Computed values

1. In4PAsSb2 (I-4), -1.5% biaxial strain in the (001) plane: DFT-LDA unit-cell edge length a 6.110 Å, lattice parameter c 12.54 Å, ρ_calc 5.735 g cm⁻³, mean NN distance 2.605 Å, shortest As–neighbor distance in the first coordination shell 2.611 Å, d_max from As to its first coordination shell 2.611 Å
2. orthorhombic AgHf₂ (Fmmm): GGA-PBEsol unit-cell edge length a 4.489 Å, b lattice parameter 4.495 Å, lattice parameter c 11.79 Å, ρ_calc 12.98 g cm⁻³, mean NN distance 2.966 Å
3. cubic V₂LiO₄ (Fd3̄m): r²SCAN unit-cell edge length a 8.220 Å, ρ_calc 4.133 g cm⁻³, mean NN distance 1.940 Å [lab value: a = 8.244 Å (295 K, diffraction)]
4. rhombohedral ordered Sc₀.₈Al₀.₂N (R3̄m), -0.5% [112̄0] uniaxial strain: GGA-PBE unit-cell edge length a 3.142 Å, lattice parameter c 38.35 Å, ρ_calc 4.221 g cm⁻³, mean NN distance 2.203 Å, shortest Al–neighbor distance in the first coordination shell 2.129 Å, d_max from Al to its first coordination shell 2.148 Å
5. rhombohedral OsIrLi₂O₆ (R3̄), (0001) in-plane biaxial strain of -1%: GGA-PBE unit-cell edge length a 5.077 Å, lattice parameter c 13.39 Å, ρ_calc 8.204 g cm⁻³, mean NN distance 1.911 Å, shortest Os–neighbor distance in the first coordination shell 1.933 Å, d_max from Os to its first coordination shell 1.933 Å
6. orthorhombic MoW₂O₉ (Cmmm), -1.5% [010] uniaxial strain: GGA-PBE unit-cell edge length a 7.485 Å, b lattice parameter 12.70 Å, lattice parameter c 3.832 Å, ρ_calc 5.541 g cm⁻³, mean NN distance 1.908 Å, shortest O–neighbor distance in the first coordination shell 1.897 Å
7. Sc2H3P3O9 (P63/m): GGA-PBE unit-cell edge length a 8.544 Å, lattice parameter c 7.801 Å, ρ_calc 2.221 g cm⁻³, mean NN distance 1.551 Å [lab value: a = 8.306, c = 7.697 Å (293 K, diffraction)]
8. SnSi6C7 (R3m), +2.4% uniaxial strain along [0001]: GGA-PBEsol unit-cell edge length a 3.141 Å, lattice parameter c 55.59 Å, ρ_calc 3.894 g cm⁻³, mean NN distance 1.923 Å, shortest Si–neighbor distance in the first coordination shell 1.869 Å, d_max from Si to its first coordination shell 1.926 Å